First-principles data

formula	space group	system	functional	remark	result	expt.
Ti₄Al₂CN	P-3m1	-	PBEsol	-	phonon-induced electrical resistivity parallel to the basal plane at 300 K 25.04 micro-ohm cm; ρc (phonon-limited, 300 K) 49.22 micro-ohm cm; electron-phonon coupling constant λ 0.412; conduction-electron mean free path at 300 K 7.625 nm	Ti2AlC0.5N0.5 (alloy, 211 MAX phase, P63/mmc): resistivity = 36 μΩ cm (300 K); Ti2AlC0.5N0.5 (alloy, MAX phase, P63/mmc): resistivity = 36 μΩ cm (300 K, residual resistivity ratio 2.86)
RuAl₂	P4/mmm	-	r²SCAN	-	phonon-induced electrical resistivity parallel to the basal plane at 300 K 6.658 micro-ohm cm; ρc (phonon-limited, 300 K) 12.99 micro-ohm cm; electron-phonon coupling constant λ 0.313; conduction-electron mean free path at 300 K 14.06 nm	-
hexagonal NiSe	P63/mmc	-	r²SCAN	-	phonon-induced electrical resistivity parallel to the basal plane at 300 K 38.59 micro-ohm cm; ρc (phonon-limited, 300 K) 22.41 micro-ohm cm; electron-phonon coupling constant λ 0.798; conduction-electron mean free path at 300 K 3.806 nm	-
Nb₂CN	P-6m2	-	PBEsol	-	phonon-induced electrical resistivity parallel to the basal plane at 300 K 31.43 micro-ohm cm; ρc (phonon-limited, 300 K) 35.24 micro-ohm cm; electron-phonon coupling constant λ 0.654; conduction-electron mean free path at 300 K 4.165 nm	-
shandite-type Ni₃In₂S₂	-	-	PBEsol	-	phonon-induced electrical resistivity parallel to the basal plane at 300 K 27.32 micro-ohm cm; ρc (phonon-limited, 300 K) 51.20 micro-ohm cm; electron-phonon coupling constant λ 0.262; conduction-electron mean free path at 300 K 6.851 nm	-
Ti2CS	P63/mmc	at 2.5 GPa	PBEsol	-	phonon-induced electrical resistivity parallel to the basal plane at 300 K 13.24 micro-ohm cm; ρc (phonon-limited, 300 K) 16.01 micro-ohm cm; electron-phonon coupling constant λ 0.112; conduction-electron mean free path at 300 K 21.35 nm	Ti2CS (MAX phase, P63/mmc) at ambient pressure: resistivity = 52 μΩ cm (300 K, residual resistivity ratio 2.3)
tin arsenide	I4mm	-	r²SCAN	-	phonon-induced electrical resistivity parallel to the basal plane at 300 K 7.085 micro-ohm cm; ρc (phonon-limited, 300 K) 73.03 micro-ohm cm; electron-phonon coupling constant λ 0.393; conduction-electron mean free path at 300 K 13.23 nm	SnAs (Fm-3m): resistivity = 50 μΩ cm (298 K), electron–phonon coupling constant = 0.66 (single crystal, by McMillan's formula, inverted McMillan equation from Tc and calorimetric Debye temperature)
CoRuAl₂	P4/mmm	SL with (m, n) = (1, 1)	r²SCAN	-	phonon-induced electrical resistivity parallel to the basal plane at 300 K 7.561 micro-ohm cm; ρc (phonon-limited, 300 K) 5.614 micro-ohm cm; electron-phonon coupling constant λ 0.204; conduction-electron mean free path at 300 K 18.74 nm	-
Hf₂ZrCN₂	P3m1	-	PBEsol	-	phonon-induced electrical resistivity parallel to the basal plane at 300 K 12.84 micro-ohm cm; ρc (phonon-limited, 300 K) 14.77 micro-ohm cm; conduction-electron mean free path at 300 K 7.166 nm	-
NiAs-type vanadium phosphide	-	-	PBEsol	-	phonon-induced electrical resistivity parallel to the basal plane at 300 K 38.02 micro-ohm cm; ρc (phonon-limited, 300 K) 22.00 micro-ohm cm; electron-phonon coupling constant λ 0.335; conduction-electron mean free path at 300 K 5.260 nm	-
diniobium carbide	P-3m1	-	r²SCAN	-	phonon-induced electrical resistivity parallel to the basal plane at 300 K 24.61 micro-ohm cm; ρc (phonon-limited, 300 K) 20.43 micro-ohm cm; electron-phonon coupling constant λ 0.207; conduction-electron mean free path at 300 K 12.97 nm	Nb2C (hcp, P63/mmc): resistivity = 65 μΩ cm (298 K)
δ-Al3Ni2	P-3m1	+3% uniaxial strain along [0001], other dimensions held	PBEsol	-	phonon-induced electrical resistivity parallel to the basal plane at 300 K 5.004 micro-ohm cm; ρc (phonon-limited, 300 K) 7.385 micro-ohm cm; electron-phonon coupling constant λ 0.143; conduction-electron mean free path at 300 K 27.11 nm	-
HfRuPdSi₂	I-4m2	cell parameters taken from HfRuNiSi₂	PBEsol	-	phonon-induced electrical resistivity parallel to the basal plane at 300 K 18.95 micro-ohm cm; ρc (phonon-limited, 300 K) 9.666 micro-ohm cm; electron-phonon coupling constant λ 0.349; conduction-electron mean free path at 300 K 8.760 nm	-
TaNbC2	P-6m2	-	PBEsol	doubtful	phonon-induced electrical resistivity parallel to the basal plane at 300 K 69.56 micro-ohm cm; ρc (phonon-limited, 300 K) 108.5 micro-ohm cm; electron-phonon coupling constant λ 2.024; conduction-electron mean free path at 300 K 1.080 nm	-
δ1-molybdenum mononitride	-	-	PBEsol	-	phonon-induced electrical resistivity parallel to the basal plane at 300 K 19.72 micro-ohm cm; ρc (phonon-limited, 300 K) 15.27 micro-ohm cm; electron-phonon coupling constant λ 1.072; conduction-electron mean free path at 300 K 3.241 nm	-
beta-tin	-	-	PBEsol	-	phonon-induced electrical resistivity parallel to the basal plane at 300 K 8.587 micro-ohm cm; ρc (phonon-limited, 300 K) 13.83 micro-ohm cm; electron-phonon coupling constant λ 0.776; conduction-electron mean free path at 300 K 9.144 nm	resistivity = 9.9 μΩ cm (β, single crystal, in the basal plane, 298 K), resistivity = 13.13 μΩ cm (tetragonal, single crystal, along c, 273 K), electron–phonon coupling constant = 0.6 (by McMillan's formula)